Formula & Space group & Case & Functional & Calculated VBM–CBM gap [eV] & expt. \\
\hline
IrPTe & P2$_1$3, no. 198 & - & r²SCAN+D3(BJ)-ATM & 1.1 & - \\
chalcopyrite silver aluminum sulfide & I$\bar{4}$2d, no. 122 & - & B3LYP & 3.5 & band gap = 3.13 eV (chalcopyrite) \\
NBrCl & P$\bar{1}$, no. 2 & +0.8% biaxial strain in the (100) plane & GW (G0W0@HSE06) & 5.0 & - \\
zinc-blende SiGe & F-43m & - & PBE0 & 1.8 & Si0.5Ge0.5 (alloy, amorphous): optical gap = 1.43 eV (film, hydrogenated a-Si,Ge:H, about 50 at.% Ge, magnetron sputtered, Tauc plot) \\
ordered CuAlSe$_{0.5}$S$_{0.5}$Te & C2, no. 5 & +3% uniaxial strain along [010], other dimensions held & DFT-LDA & 0.6 & - \\
CrSe2 & R-3m & - & HISS & 0.0 & CrSe2 (1H (trigonal prismatic) monolayer, P63/mmc): band gap = 0.75 eV (monolayer, film, nanostructure, scanning tunneling spectroscopy) \\
AuAlSe2 & I-42d & on the lattice of AgAlSe2 & HSE06 hybrid DFT & 1.1 & - \\
AgBi$_3$O$_6$ & P2/m, no. 10 & - & HSE06 hybrid DFT & 1.5 & - \\
Ta3P5 & Cmcm & +3% biaxial strain in the (010) plane, other dimensions held & DFT-LDA & 0.0 & - \\
Na3TeH & Pm-3m & - & HSE06 hybrid DFT & 3.6 & - \\
Sc2Al2AsS3 & Imm2 & - & r²SCAN+rVV10 & 0.0 & - \\
Sb$_2$AsS$_2$ & C2/m, no. 12 & at 2 GPa & HSE06+D3(BJ) & 0.2 & - \\
BaAuZn$_2$ & R$\bar{3}$m, no. 166 & - & r²SCAN+SOC & 0.0 & - \\
InGa$_5$P$_3$As$_3$ & P3m1, no. 156 & - & TPSSh & 1.0 & - \\
ordered SrAuAs$_{0.5}$P$_{0.5}$ & Amm2, no. 38 & - & HISS & 0.8 & - \\
KIrS2 & P3m1 & - & DSH & 2.5 & - \\
TiSn$_3$O$_8$ & C222, no. 21 & - & RS-DDH & 4.9 & - \\
Sc$_2$O$_2$S (scandium oxysulfide) & P$\bar{3}$m1, no. 164 & - & GW (G0W0@PBEsol) & 3.9 & - \\
ZnO (zinc oxide) & P3m1, no. 156 & -1.2% biaxial strain in the (0001) plane & DD-RSH-CAM & 3.8 & unstrained ZnO (wurtzite, P63mc): band gap = 3.4 eV (300 K) \\
SrMgZn$_2$Ge$_2$ & P$\bar{3}$m1, no. 164 & -2.4% biaxial strain in the (0001) plane & HSE06 hybrid DFT & 0.0 & - \\
Sc$_2$ZnIn & P4/mmm, no. 123 & - & HSE12s & 0.0 & - \\
Cs$_2$WO$_2$S$_2$ & C2/c, no. 15 & -2.25% biaxial strain in the (001) plane, other dimensions held & DD-RSH-CAM+SOC & 5.0 & - \\
HfIn$_2$Pt$_2$ & C2/m, no. 12 & - & HSE06 hybrid DFT & 0.0 & - \\
SrIr$_2$O$_6$ & P$\bar{3}$1m, no. 162 & - & HSE06 hybrid DFT & 0.0 & - \\
SnGe$_5$S$_2$Te$_4$ & Cm, no. 8 & - & HSE06 hybrid DFT & 0.7 & - \\
GaAl6P4As3 & R3m & -1% biaxial strain in the (11-20) plane & r²SCANh & 2.0 & - \\
TaHfWMo & F$\bar{4}$3m, no. 216 & - & PBEsol+DMFT & 0.0 & - \\
Al$_3$P$_2$Sb & I$\bar{4}$m2, no. 119 & - & HSE06 hybrid DFT & 1.7 & - \\
CdI2-type germanium diiodide & - & - & HISS & 2.9 & band gap = 2.59 eV (optical measurement) \\
Ti$_2$Rh$_2$Co$_3$Ni & Fmmm, no. 69 & - & WC & 0.0 & - \\
ordered Cd$_{0.5}$Zn$_{0.5}$Se$_{0.25}$Te$_{0.75}$ & Pmm2, no. 25 & - & r2SCAN meta-GGA & 1.2 & - \\
Co2NiGe2 & R3m & at 12 GPa & r2SCAN meta-GGA & 0.0 & - \\